Computed values

| crystal | symmetry | case | theory | remark | result | measured |
|---|---|---|---|---|---|---|
| La2Zn17 | R-3m | +2.25% uniaxial strain along [1-100] | DFT-PBE | - | D(E) averaged from about 0.4 eV below to about 0.4 eV above EF 0.280 states/eV per atom; elastic strain energy 2.888 meV per atom; uniaxial stress σ (positive in tension) 2.650 GPa | - |
| CoFe₃B₄ | Pm, no. 6 | - | DFT-PBE | - | theoretical bandgap energy 0.0 eV | - |
| NaZn4Bi2 | R-3m | - | MACE-MPA-0 (machine-learned potential) | - | E_form 0.0 eV/atom | - |
| rock-salt InN | Fm-3m | +0.8% biaxial strain in the (001) plane | DFT-PBEsol | - | theoretical density 8.487 g/cm3; mean distance to the closest neighbouring atom 2.304 angstrom; shortest bond length from In to its first coordination sphere 2.304 angstrom; distance from In to its farthest first-shell neighbor 2.339 angstrom; strain along the (001) plane normal -0.693 % | unstrained InN (wurtzite, P63mc): density 6.81 g/cm³ (300 K) |
| ZrTiSe₃Te | - | ultrathin sheet | DFT-PBEsol | - | D(E) averaged from about 0.2 eV below to about 0.2 eV above EF 0.265 states/eV per atom | - |
| CuAu-I ordered InGaAs₂ | - | +0.8% biaxial strain in the (001) plane | DFT (LDA) | without LO-TO splitting | highest optical phonon frequency at Γ 242 1/cm | - |
| Si₃Sn | P4̄m2, no. 115 | +1.6% biaxial strain in the (001) plane, other dimensions held | DFT (LDA) | - | theoretical bandgap energy 0.2 eV | - |
| 1T-HfS2 | P-3m1 | - | rev-vdW-DF2 | without LO-TO splitting | highest optical phonon frequency at Γ 327 1/cm | highest zone-centre phonon 340.2 cm⁻¹ (1T, 300 K, Raman scattering) |
| HfZrSi2O8 | C222 | on the lattice of HfZrTi2O8 | DFT-PBEsol | - | theoretical smallest direct gap 3.590 eV | - |
| CrZrCN | R3m, no. 160 | -0.5% biaxial strain in the (0001) plane | DFT-PBEsol | not the ground state | D(E) averaged from about 0.2 eV below to about 0.2 eV above EF 0.596 states/eV per atom; mean carrier speed at the Fermi energy 2.941 10⁵ m/s; electron spin polarization in an energy window around EF 51.31 %; largest local magnetic moment (spin contribution) 2.120 Bohr magnetons; elastic strain energy 0.929 meV per atom; mean in-plane normal stress in the tension-positive convention -2.553 GPa | - |
| Zn₃S₂Se | C222, no. 21 | +2.4% uniaxial strain along [010] | GLLB-SC | - | theoretical bandgap energy 1.8 eV | - |
| Th₂SbPTe₂ | P4̄m2, no. 115 | - | SevenNet-0 (machine-learned potential) | without LO-TO splitting | highest optical phonon frequency at Γ 211 1/cm | - |
| normal spinel cobalt gallate | - | - | MS2 | - | theoretical bandgap energy 1.4 eV | optical gap 3.55 eV (single crystal, melt-grown bulk, ellipsometry) |
| GaB₃N₂P₂ | P3m1, no. 156 | - | DFT-PBEsol | - | atomic volume 10 Å^3/atom | - |
| Si2GeSn | R3m | +1.6% uniaxial strain along [1-100] | GFN1-xTB (tight binding) | - | elastic strain energy 1.555 meV per atom; uniaxial stress σ (positive in tension) 1.231 GPa | - |
| ZrNbCN | P4mm, no. 99 | -1.5% uniaxial strain along [001] | PW91 | - | D(E) averaged from about 0.4 eV below to about 0.4 eV above EF 0.381 states/eV per atom | - |
| HfSeTe | - | ultrathin sheet, +2.4% biaxial strain in its plane | DFT-PBEsol | doubtful | WF 4.7 eV | - |
| K₂TaNbO₆ | Pm, no. 6 | -1.5% biaxial strain in the (001) plane | DFT-PBEsol | - | minimum optical phonon frequency ω_min at the Γ point (imaginary modes negative) 78.94 1/cm | - |
| LiNbO3-type manganese metastannate | - | - | DFT-PBEsol | - | largest local magnetic moment (spin contribution) 4.321 Bohr magnetons | - |
| In₂PSb | P4̄m2, no. 115 | - | DFT-PBEsol | doubtful | GH 21.90 GPa; Young's modulus (Voigt–Reuss–Hill average) 57.70 GPa; elastic stiffness coefficient c11 81.67 GPa; elastic stiffness coefficient c12 35.25 GPa; elastic stiffness coefficient c13 41.30 GPa; elastic stiffness coefficient c33 75.52 GPa | - |
| CoNi₂Si₆ | P3̄m1, no. 164 | - | DFT-PBE | doubtful: it includes the strain energy of another functional's geometry | E_form -0.4 eV/atom | - |
| MgCuO2 | P3m1 | - | SevenNet-0 (machine-learned potential) | - | elastic stiffness coefficient c44 20.50 GPa | - |
| Mg₂ScGa₃O₈ | Cm, no. 8 | -0.75% biaxial strain in the (001) plane | DFT (LDA) | - | electron effective mass 0.30 m_0 | - |
| cadmium oxyorthosilicate (Cd₃SiO₅) | P4/nmm, no. 129 | -0.5% biaxial strain in the (001) plane | MACE-MPA-0+D3(BJ) (machine-learned potential) | - | elastic strain energy 0.259 meV per atom; mean in-plane normal stress in the tension-positive convention -0.635 GPa | - |